Au3BrI2 (space group Imm2, no. 44)
functional: DFT (PBEsol)
remark: without LO-TO splitting
highest Γ-point phonon frequency: 210 cm^-1

4H-Ge, under +1.5% shear between [0001] and [11-20]
functional: DFT (PBEsol)
remark: without LO-TO splitting
highest Γ-point phonon frequency: 287 cm^-1
measured: unstrained Ge (diamond type, Fd-3m): highest zone-centre phonon = 301 cm⁻¹ (Raman scattering)

PdS (space group P63/mmc, no. 194), ε_biax = -2% in the (0001) plane
functional: DFT (LDA)
remark: without LO-TO splitting
highest Γ-point phonon frequency: 247 cm^-1
measured: unstrained PdS (tetragonal PdS, P42/m): highest zone-centre phonon = 400.1 cm⁻¹ (ceramic, 10 K, Raman scattering)

Hf2Al (space group Cmcm, no. 63)
functional: hybrid DFT (HSE06)
remark: without LO-TO splitting
highest Γ-point phonon frequency: 280 cm^-1

Ag2InAsSe4 (space group I-4, no. 82)
functional: SevenNet-0+D3(BJ) (machine-learned potential)
remark: without LO-TO splitting
highest Γ-point phonon frequency: 182 cm^-1

Ta5NbC3 (space group P31m, no. 157)
functional: PET-OMAD-S (machine-learned potential)
remark: without LO-TO splitting
highest Γ-point phonon frequency: 689 cm^-1

SrCo6As2 (space group P4/mmm, no. 123)
functional: PET-OMat-S (machine-learned potential)
remark: without LO-TO splitting
highest Γ-point phonon frequency: 277 cm^-1

Mg2AsBiO6 (space group R3, no. 146)
functional: MACE-MPA-0 (machine-learned potential)
remark: without LO-TO splitting
highest Γ-point phonon frequency: 659 cm^-1

Sr2Au2Bi (space group Cmmm, no. 65)
functional: MACE-MPA-0 (machine-learned potential)
remark: without LO-TO splitting
highest Γ-point phonon frequency: 108 cm^-1

HfZrPtS3Se3 (space group Cm, no. 8)
functional: PET-OMAD-S+D3(BJ) (machine-learned potential)
remark: without LO-TO splitting
highest Γ-point phonon frequency: 391 cm^-1

Sb3S4 (space group P63/m, no. 176)
functional: PET-OMAD-S (machine-learned potential)
remark: without LO-TO splitting
highest Γ-point phonon frequency: 295 cm^-1

Ga2CS (space group I-42d, no. 122)
functional: SevenNet-l3i5 (machine-learned potential)
remark: without LO-TO splitting
highest Γ-point phonon frequency: 591 cm^-1